Calculated properties

We ran SevenNet-0 (machine-learned potential) on C49 TiSi2 (Cmcm) and found that its volume per atom is 14.4 Å³/atom. When TiSi2 (Fddd) is measured, the volume is 14.14 Å³/atom (diffraction).

We ran r²SCAN+rVV10 on a free-standing 2D crystal of 1T-stannic sulfide (4 layers) and found that its calculated minimum direct energy gap is 2.088 eV. As measured, bulk SnS2 (P-3m1) has a smallest direct gap of 2.88 eV (optical measurement).

We ran GGA-PBE on Al1 Ga4 In3 O12 (P-3m1) and found that its volume per atom is 11.5 Å³/atom.

We ran PET-OMAD-S (machine-learned potential) on Pt substituting for Au in Mg5Au (R32) (1 in 4) and found that its energy of substitution is -0.45 eV.

We ran rSCAN on La1 Pb2 Sn1 (P4/mmm) (remark: doubtful: the average over energy may be far from the value at the Fermi level itself, and can even change the other way) and found that its mean density of states in a window of roughly ±0.4 eV centred on EF is 0.568 states/eV per atom.

When Hf2 S6 Zr1 (C2/m) is calculated with PBE+D3(BJ) (remark: without LO-TO splitting), the top zone-centre optical mode is 329 cm^-1.

We ran GGA-PBEsol on a neutral O vacancy (site 1 of 4) in Sn3GeO8 (P2/m) (24-atom cell, from the pure elements) and found that its formation enthalpy is 4.18 eV.

When the (010) surface of Pd7 Se2 (P21/c) (8.0 Å film) is calculated with DFT-LDA, the vacuum work function is 5.24 eV.

When the (10-10) surface of WZ aluminium arsenide (10.5 Å film) is calculated with revPBE (remark: doubtful: it includes the strain energy of another functional's geometry), the surface formation energy is 0.60 J/m².

We ran SevenNet-l3i5 (machine-learned potential) on a neutral Te interstitial in CdHg5Te6 (P1) (24-atom cell, from the pure elements) (remark: doubtful: the cell, or its vacuum, may be too small for this result) and found that its formation enthalpy is 0.57 eV.

When a neutral Si-on-Mo antisite in W2MoSi6 (C222) (36-atom cell, from the pure elements) is calculated with GGA-PBEsol, the formation enthalpy is 4.68 eV.

When a free-standing 2D crystal of S1 Se1 Sn1 (P21/m) (2 layers) is calculated with PBE+D3(BJ), the average nearest-neighbor distance is 2.628 Å, the vertical distance between the top and bottom atoms is 9.193 Å and the mean interlayer distance is 5.962 Å.

We ran MACE-MPA-0 (machine-learned potential) on a neutral antimony vacancy (V_Sb) in a sheet of Bi1 Sb1 Sn1 Te4 (28-atom cell, from the pure elements) and found that its formation enthalpy is 0.98 eV.

We ran r²SCAN+D3(BJ) on Al1 B3 N2 P2 (P21/m) and found that its directional harmonic mean hole mass ⟨1/mh*⟩⁻¹ is 0.445 m_e.

We ran RPBE on the (110) surface of zinc-blende GaP (F-43m) (5.8 Å film) and found that its IP is 5.40 eV. As measured, the (110) surface of GaP (F-43m) has an ionisation energy of 6.01 eV ((110) face).

We ran PET-MAD-S 1.6 (machine-learned potential) on a zinc-on-gallium substitution (Zn_Ga) in Ga1 In1 (Pm-3m) (1 in 16) and found that its energy of substitution is 0.07 eV.

We ran PW91 on the (10-10) surface of CdZnS2 (P63mc) (10.4 Å film) and found that its calculated minimum direct energy gap is 1.209 eV.

We ran GGA-PBE on neutral hafnium on the germanium site (Hf_Ge) in Ge2 Hf1 O8 Ti1 (Immm) (36-atom cell, from the pure elements) and found that its formation enthalpy is -5.17 eV.

When Bi2 S3 Sb1 Sc1 Te3 (Cm) is calculated with PBE+D3(BJ) (remark: doubtful), the average electron effective mass is 0.73 m_e.

We ran HSE06@PBE on PbSiN2 (P3m1) and found that its calculated minimum direct energy gap is 1.902 eV.

When K5 Te3 (P-1) is calculated with GGA-PBEsol, the calculated E_LUMO − E_HOMO is 0.196 eV.

When a neutral sulfur vacancy (V_S) in lanthanum oxysulphide (C2/m) (under +1.2% of biaxial strain in the (10-10) plane, 30-atom cell, from the pure elements) is calculated with MACE-MPA-0 (machine-learned potential), the formation enthalpy is 4.63 eV.

We ran MS2 on a neutral oxygen interstitial defect (O_i) in Al1 As3 Ga2 (Cm) (30-atom cell, from the pure elements) (remark: doubtful: it includes the strain energy of another functional's geometry) and found that its formation enthalpy is -1.72 eV.

When ScGaN2 (C2) is calculated with GGA-PBE, the avg. distance from Ga to its 6 NNs is 2.186 Å.